Computed values

At the AM05 level, rhombohedral KNbO3 (under biaxial strain of +2% in the (11-20) plane) shows an atomic volume of 13.6 Å³ per atom. As measured, unstrained KNbO3 (P4mm) has a volume of 12.98 Å³/atom (diffraction).